## In<sub>2</sub>BAlN<sub>4</sub> in I-42m
PET-MAD-S 1.6 (machine-learned potential) results
V/N: 11.3 Å^3/atom

## GaSe, sheet
DFT (PBE) results
CBM depth below vacuum: 4.20 eV

## MgZn3O4 in Cm, +3% uniaxial strain along [001]
PW91 results
calculated min. direct gap: 1.364 eV
measured: Mg0.25Zn0.75O (alloy, wurtzite, P63mc): band gap = 3.8 eV (film, 300 K, optical absorption)

## cubic CsSnBr3 in Pm-3m, +1% biaxial strain in the (110) plane
DFT (PBEsol) results
remark: doubtful: the gap is so narrow that the bands may be inverted
harmonic mean of the directional hole effective masses: 0.031 mₑ

## yttrium orthoferrite in R-3c
DFT-LDA results
magnetic moment: 0.20 μ_B/atom

## TiTaO<sub>4</sub> in Cmmm, at a pressure of 15 GPa
SevenNet-0 (machine-learned potential) results
V/N: 10.8 Å^3/atom

## YAlO3 in R-3, at 4.5 GPa
DFT (PBEsol) results
harmonic mean of the directional hole effective masses: 1.583 mₑ

## CuPt-ordered Ga2PAs in R3m, +3% uniaxial strain along [0001], other dimensions held
DFT (PBE) results
E<sub>strain</sub>: 8.249 meV atom⁻¹
tension-positive uniaxial stress: 4.045 GPa

## ordered LiCl<sub>0.75</sub>Br<sub>0.25</sub> in C2/m
MACE-MPA-0 (machine-learned potential) results
remark: without LO-TO splitting
top zone-centre optical mode: 375 cm⁻¹

## ordered Hf<sub>0.5</sub>Zr<sub>0.5</sub>O<sub>2</sub> in P-4m2, under biaxial strain of -3% in the (001) plane
GW (G₀W₀@PBE) results
calculated min. direct gap: 6.102 eV

## pyrite-type platinum diantimonide
DFT (PBE) results
electronic DOS in a window of about ±0.4 eV centered on the Fermi energy: 0.201 states/eV per atom
Hill shear modulus: 56.82 GPa
isotropic Young's modulus in the Voigt–Reuss–Hill (VRH) scheme: 143.8 GPa
C<sub>11</sub>: 205.4 GPa
C<sub>12</sub>: 50.23 GPa
C<sub>44</sub>: 46.04 GPa
measured: C11 = 260 GPa (pyrite, single crystal, 298 K, ultrasonic pulse-echo), C12 = 68 GPa (pyrite, single crystal, 298 K, ultrasonic pulse-echo), C44 = 59 GPa (pyrite, single crystal, 298 K, ultrasonic pulse-echo)

## PdFe2 in C2/m
DFT (PBEsol) results
remark: not the ground state
magnetic moment: 0.00 μ_B/atom

## rutile titanium dioxide in P4<sub>2</sub>/mnm
r2SCAN meta-GGA results
remark: doubtful: it includes the strain energy of another functional's geometry
energy relative to the P3121 phase: -140.3 meV atom⁻¹

## tin telluride, two-dimensional structure, +0.75% in-plane uniaxial strain perpendicular to the shortest lattice vector
RPBE results
remark: doubtful: the k-points may have missed a band edge, or a crossing of bands
calculated min. direct gap: 0.728 eV

## ordered Si<sub>0.25</sub>Ge<sub>0.75</sub> in P-6m2, [1-100] axis strained uniaxially by -1%
DFT (PBEsol) results
remark: without LO-TO splitting
top zone-centre optical mode: 451 cm⁻¹

## In<sub>6</sub>Ga<sub>2</sub>Te<sub>3</sub>Se<sub>5</sub> in Pm, under biaxial strain of -1% in the (001) plane
r2SCAN+D3(BJ) results
maximum distance from Ga to its first-shell neighbors: 2.649 Å
(001) out-of-plane strain: 0.702 %

## ordered Zr<sub>0.25</sub>Ti<sub>0.75</sub>Si in Pmm2
DFT (PBEsol) results
V/N: 15.2 Å^3/atom

## MgHfTiO<sub>5</sub> in Amm2
r2SCAN meta-GGA results
remark: doubtful
CBM effective mass: 3.07 mₑ

## ZnCdGaAl3O8 in R3m, +1.5% biaxial strain in the (0001) plane, other dimensions held
MACE-MPA-0 (machine-learned potential) results
remark: without LO-TO splitting
top zone-centre optical mode: 731 cm⁻¹

## Rb<sub>5</sub>PBr<sub>2</sub> in P4/mmm
PBE0 results
calculated band gap E<sub>g</sub>: 1.58 eV

## Pb<sub>3</sub>Si<sub>5</sub> in Pmm2
DFT (PBE) results
electronic DOS in a window of about ±0.2 eV centered on the Fermi energy: 0.232 states/eV per atom

## Co<sub>5</sub>Ni<sub>3</sub>Al<sub>18</sub> in Cm
DFT (PBE) results
maximum site-projected spin moment: 0.000 μB

## barium manganese arsenide in I4/mmm, under biaxial strain of +2% in the (110) plane
DFT (PBEsol) results
(110) out-of-plane strain: -1.169 %

## B2 potassium iodide
DFT-LDA results
V/N: 35.5 Å^3/atom
measured: KI (Fm-3m): volume = 44.09 Å³/atom (diffraction)